Simulation summary

Crystal; Symmetry; Case; Functional; Remark; Result; experiment
yttrium scandate; R-3, No. 148; -; DFT-r2SCAN; -; electron polaron mass 3.8 m_e; -
K3AuI2; Immm, No. 71; 197Au Mössbauer spectrum; r2SCAN+rVV10; -; "quadrupole splitting (Au) 0.14 mm/s; field gradient Vzz (Au) 1.31 ×10²¹ V/m²; field gradient's asymmetry (Au) 0.05"; -
Pd4AuSn; C2/m, No. 12; 197Au Mössbauer spectrum; DFT-r2SCAN; -; "quadrupole splitting (Au) 1.38 mm/s; field gradient Vzz (Au) 12.6 ×10²¹ V/m²; field gradient's asymmetry (Au) 0.43"; -
Sr2PdAuAl4; Amm2, No. 38; 197Au Mössbauer spectrum; DFT-r2SCAN; -; "quadrupole splitting (Au) 1.91 mm/s; field gradient Vzz (Au) 16.4 ×10²¹ V/m²; field gradient's asymmetry (Au) 0.78"; -
film of orthorhombic FeSe2(010) on SiO2(100) (I-42d); -; -; r2SCAN+rVV10; -; "work of separation 0.66 J/m²; interface dipole -0.49 eV"; -
body-centered cubic lithium; -; -; AM05; -; "longitudinal speed of sound 5.85 km/s; transverse speed of sound 2.79 km/s; Debye temperature 300 K"; longitudinal speed of sound 6030 m/s (bcc, 293 K), transverse speed of sound 2.29 km/s (polycrystal, 295 K, ultrasonic pulse-echo), Debye temperature 344 K (calorimetric, limit T to 0 K)
CoPd4Au; Pmmm; -; r2SCAN + spin-orbit coupling; -; "magnetic anisotropy constant 2.05 MJ/m³; magnetic anisotropy energy 1.1 meV per magnetic atom; magnetic anisotropy field 13 T; magnetic hardness parameter 3.96; bound on the energy product 33 kJ/m³"; -
CaIn5; Immm; -; DFT-r2SCAN; -; energy above hull 35 meV/atom; -
Mn2Au5; C2/m, No. 12; -; DFT-r2SCAN; -; width of hyperbolic range 0.00 eV; -
CaScAuZn; P4mm, No. 99; -; DFT-r2SCAN; -; "field gradient Vzz (Au) -14.1 ×10²¹ V/m²; field gradient's asymmetry (Au) 0.00; quadrupole coupling size (Au) 187 MHz; highest NQR line (Au) 93.5 MHz"; -
indium oxide; Pbca, No. 61; holes in the valence band; r2SCAN + spin-orbit coupling; The holes are so heavy that they may hop rather than move in bands, which the calculation assumes; highest power factor over relaxation time (300 K) 22 ×10¹⁰ W/(m K² s); -
WPdAu; P4/nmm; -; DFT-r2SCAN; -; "field gradient Vzz (Au) 8.00 ×10²¹ V/m²; field gradient's asymmetry (Au) 0.00; quadrupole coupling size (Au) 106 MHz; highest NQR line (Au) 52.9 MHz"; -
BaAgAuGa2; Imm2, No. 44; -; DFT-r2SCAN; -; field gradient's asymmetry (Ag) 0.27; -
CrRuIr4; C2/m, No. 12; -; r2SCAN + spin-orbit coupling; -; "orbital moments (spins along [0.93 0.06 1], Cr) 0.104 μB; orbital moments (spins along [0.93 0.06 1], Ru) 0.018 μB; orbital moments (spins along [1 −0.79 −0.65], Cr) 0.054 μB; orbital moments (spins along [1 −0.79 −0.65], Ru) 0.024 μB"; -
chalcopyrite CdSiSb2; -; antimony on the silicon site; DD-RSH-CAM; -; "transition level above valence band (+1/-1) 0.77 eV; transition level below conduction band (+1/-1) 0.17 eV"; -
Sc3Hf3FeBi2; P-62m, No. 189; -; r2SCAN + spin-orbit coupling; -; "magnetic anisotropy constant -0.68 MJ/m³; magnetic anisotropy energy -0.87 meV per magnetic atom"; -
BaY2Mg9; R-3m, No. 166; -; DFT-r2SCAN; -; bulk modulus 36 GPa; -
C20H5F5; P-1, No. 2; -; r2SCAN+rVV10 shifted to the HSE06 gap; -; "refractive index at 589 nm (at 33° from a) 1.56; refractive index at 589 nm (at 47° from c) 1.79; refractive index at 589 nm (at 36° from b) 4.64"; -
RbCuMgCl6; C2; -; r2SCAN+rVV10 shifted to the HSE06 gap; -; direct absorption at 589 nm 48 per μm; -
LaY2Mg3Ir2Pt; Amm2, No. 38; -; DFT-r2SCAN; -; "field gradient Vzz (Ir) 17.2 ×10²¹ V/m²; field gradient's asymmetry (Ir) 0.92; quadrupole coupling size (Ir) 339 MHz; highest NQR line (Ir) 192 MHz; field gradient Vzz (Pt) 8.50 ×10²¹ V/m²; field gradient's asymmetry (Pt) 0.34"; -
BiOI/HfNI heterobilayer; -; -; r2SCAN+rVV10 with HSE06 band edges; unreliable, as it has next to no gap; electron barrier from the lower sheet into the upper -0.982 eV; -
lisiguangite (BiCuPtS3); -; substitutional gadolinium on the bismuth site, defect formation energy minimized over growth conditions; r2SCAN with HSE06 band edges; -; formation energy with Fermi level at valence band top (charge 0) 0.69 eV; -
Ca2CuAu; Amm2, No. 38; 197Au Mössbauer spectrum; DFT-r2SCAN; -; "quadrupole splitting (Au) 1.79 mm/s; field gradient Vzz (Au) 15.7 ×10²¹ V/m²; field gradient's asymmetry (Au) 0.71"; -
ZnSnO3 glass; -; cobalt at an interstitial site; DFT-HSE06; "this method failed its lab check; a learned potential made the glass"; standard deviation over sites of the transition level above valence band (+3/+2) 0.14 eV; -
Sr4As2O; I4/mmm, No. 139; substitutional fluorine on the oxygen site; r2SCAN+rVV10 with HSE06 band edges; further charges may be stable; transition level above valence band (+1/0) 1.82 eV; -
ordered Mg0.75Hg0.25S; Pmn21, No. 31; -; DFT-r2SCAN; -; "field gradient Vzz (Hg) 0.49 ×10²¹ V/m²; field gradient's asymmetry (Hg) 0.66; quadrupole coupling size (Hg) 4.55 MHz; highest NQR line (Hg) 2.43 MHz"; -
AlTi4N3 MAX phase; -; -; r2SCAN + spin-orbit coupling; The undoped crystal's own electrons and holes change the coefficient by 10 μV/K or more up to 10²¹ per cm³ at 300 K, up to 10²¹ at 600 K and up to 10²¹ at 900 K, and the second set's often at heavier doping and lower temperature too. Those values, of which some even have their sign reversed, hang on the overlap, and on giving electrons and holes the same relaxation time. r2SCAN can close a real gap. HSE06 gives these bands no gap; "undoped conductivity over relaxation time (c, 300 K) 62 ×10¹⁸ per Ω m s; undoped conductivity over relaxation time (c, 600 K) 66 ×10¹⁸ per Ω m s; undoped conductivity over relaxation time (c, 900 K) 71 ×10¹⁸ per Ω m s"; -
TaAuZn2; P4mm; -; DFT-r2SCAN; -; "field gradient Vzz (Au) -6.08 ×10²¹ V/m²; field gradient's asymmetry (Au) 0.00"; -
GeSi2As4; I-42m, No. 121; -; DFT-r2SCAN; -; "rms displacement along one axis at 0 K (Ge) 0.042 Å; rms displacement along one axis at 0 K (Si) 0.050 Å; rms displacement along one axis at 0 K (As) 0.042 Å"; -
Rb2MnF6; P63mc; -; r2SCAN+U; -; "rms displacement at 298 K (Rb, c) 0.148 Å; rms displacement at 298 K (Rb, perpendicular to c) 0.135 Å; rms displacement at 298 K (Mn, c) 0.121 Å; rms displacement at 298 K (Mn, perpendicular to c) 0.111 Å; rms displacement at 298 K (F, c) 0.156 Å; rms displacement at 298 K (F, perpendicular to c) 0.147 Å"; -
Rb3NaIr2O8; C2/m, No. 12; -; DFT-r2SCAN; -; "field gradient Vzz (Ir) -11.8 ×10²¹ V/m²; field gradient's asymmetry (Ir) 0.66"; -
ordered Hf0.25Ti0.75O2; P-1, No. 2; hydrogen at an interstitial site; DD-RSH-CAM; -; transition level below conduction band (+1/0) 1.20 eV; -